{"compound": "C4H10Cl2N10Zn", "space_group": "C2/c, No. 15", "system": "at 12 GPa", "method": "r2SCAN+rVV10", "atomic volume [A^3/atom]": 8.0, "observed": "C4H10Cl2N10Zn (C2/c) at ambient pressure: volume = 11.06 Å³/atom (120 K, diffraction)"}
{"compound": "PdSe2Br6", "space_group": "P-1, No. 2", "method": "optB88-vdW", "atomic volume [A^3/atom]": 30.0}
{"compound": "Lu2Co3NiSi4", "space_group": "Ibam, No. 72", "system": "ordered Ibam structure with 25% unlike-atom pairs", "method": "DFT-HSE06", "electronic DOS in a window of about ±0.4 eV centered on the Fermi energy [states/eV per atom]": 0.293}
{"compound": "GeGa2S4", "space_group": "C2/m, No. 12", "method": "r2SCAN0", "computed bandgap [eV]": 1.33}
{"compound": "TiAgAl", "space_group": "P63/mmc, No. 194", "method": "DFT-HSE06", "computed bandgap [eV]": 0.00}
{"compound": "Pb3ZnTe4", "space_group": "P-43m, No. 215", "method": "PBE0", "computed bandgap [eV]": 0.96}
{"compound": "RuGa2", "space_group": "Fddd, No. 70", "system": "under biaxial strain of -0.5% in the (001) plane", "method": "MS1", "strain energy [meV per atom]": 0.917, "avg. in-plane stress (+ = tension) [GPa]": -1.886}
{"compound": "V8Al", "space_group": "Immm", "method": "DFT-PBEsol", "remark": "doubtful: it relaxed to a cell whose proportions differ from the given one's by over 8%", "atomic volume [A^3/atom]": 13.3}